Calculated properties

According to PBEsol, lithium aluminum disulfide (LiAlS2) (space group P-4m2, tetragonal) has a low-frequency dielectric constant of 7.
According to HSE06, strontium hexafluorozirconate (SrZrF6) (space group Cmme, orthorhombic) (lattice fixed to that of BaZrF6) has a calculated band-gap energy of 8.5 eV.
At the PBEsol level, ScNiAs (space group F-43m, cubic) ((001)-plane biaxial strain: -0.5%) shows a calculated band-gap energy of 0.5 eV.
At the PET-OMAD-S+D3(BJ) (machine-learned potential) level, RbZnSbCl6 (space group P312, trigonal) shows a min. optical phonon freq. at Γ (imag. as negative) of -30.29 cm-1.
According to r²SCAN, VMoSi (space group Ima2, orthorhombic) (lattice fixed to that of TiMoSi) has a density of states N(E) averaged over approximately EF ± 0.2 eV of 0.906 states/eV per atom, an intraband plasma frequency ωp (isotropic average) of 3.343 eV and a ρ × λ (directional average) of 13.06 10⁻¹⁶ Ω m².
According to DD-RSH-CAM, gallium monosulfide (GaS) (space group R-3m, rhombohedral) (strained +2.25% in shear between [11-20] and [0001]) has a calculated band-gap energy of 2.9 eV. Experimentally, GaS (3-layer polytype, R-3m) has a band gap of 2.55 eV (film, room-temperature photoluminescence).
According to r²SCAN, Sr2Pd2Ag (space group Immm) (+1.5% shear strain between [010] and [100]) (remark: without LO-TO splitting) has a maximum zone-center phonon frequency (no LO-TO splitting) of 158 cm-1.
According to PBEsol, Nb4InC2P (space group P-6m2, hexagonal) has an electrical resistivity at 300 K of 25 μΩ-cm.
At the PET-OMat-S+D3(BJ) (machine-learned potential) level, spinel trizirconium tetranitride shows a direction-averaged lattice contribution to the thermal conductivity at 300 K of 9.653 W/(m K) and an isotopically pure lattice thermal conductivity κ_pure at 300 K, averaged over x, y and z of 9.771 W/(m K).
According to LDA, SnPbSi (space group Imm2, orthorhombic) (remark: without LO-TO splitting) has a maximum zone-center phonon frequency (no LO-TO splitting) of 361 cm-1.
According to HSE06, Sc2ZrTiCu8 (space group I4/mmm) has a cell volume per atom of 15 Å3/atom.
At the G0W0+BSE level, orthorhombic beryllium silicon nitride ((001)-plane biaxial strain: +1.6%) shows a refractive index at λ = 589 nm from the Bethe–Salpeter equation of 2.120.
At the r²SCAN level, Rh4GaAlSn2 (space group Pmmm, orthorhombic) (lattice fixed to that of Co4GaAlSn2) (remark: without LO-TO splitting) shows a maximum zone-center phonon frequency (no LO-TO splitting) of 356 cm-1.
At the HISS level, ZrRuCoGa (space group F-43m, cubic) shows a min. optical phonon freq. at Γ (imag. as negative) of 199.9 cm-1.
According to PBEsol, NbV5 (space group P-3m1) has a min. optical phonon freq. at Γ (imag. as negative) of 140.5 cm-1.
At the r2SCANh level, KCs2BP2 (space group I4/mmm, tetragonal) shows a calculated band-gap energy of 1.7 eV.
At the PBEsol level, BaPtZn2Si (space group I4mm, tetragonal) shows a min. optical phonon freq. at Γ (imag. as negative) of 78.50 cm-1.
According to MACE-MPA-0 (machine-learned potential), Sr2Sb2O2S3 (space group C2/m) has a min. optical phonon freq. at Γ (imag. as negative) of -61.10 cm-1.
At the PBEsol level, SnGe7 (space group I-42m, tetragonal) shows a density of states N(E) averaged over approximately EF ± 0.2 eV of 0.030 states/eV per atom.
At the LDA level, InGaPSb (space group Pmn21, orthorhombic) shows a density of states N(E) averaged over approximately EF ± 0.2 eV of 0.043 states/eV per atom.
At the HSE06 level, PtTiCuAl (space group P42/mmc, tetragonal) shows a net spin moment of 0.3 μB/atom.
At the r2SCAN+D3(BJ)-ATM level, NaLi2VS2Se2 (space group Cmm2, orthorhombic) shows an ω_max(Γ) of the simulation cell of 519.9 cm-1 and a ΔE_mix vs. Cmm2 Li3VS2Se2 and Cmm2 Na3VS2Se2 of -3.247 meV per atom.
According to optPBE-vdW, TaPd2 (space group Immm, orthorhombic) ((001)-plane biaxial strain: +3.6%) (remark: doubtful: the average over energy may be far from the value at the Fermi level itself, and can even change the other way) has a density of states N(E) averaged over approximately EF ± 0.2 eV of 0.656 states/eV per atom.
According to BLYP, CsAgZnTe2 (space group I-4m2, tetragonal) (remark: doubtful) has an average electronic part of the relative permittivity of 7.444 and an orientationally averaged refractive index in the long-wavelength limit of 2.728.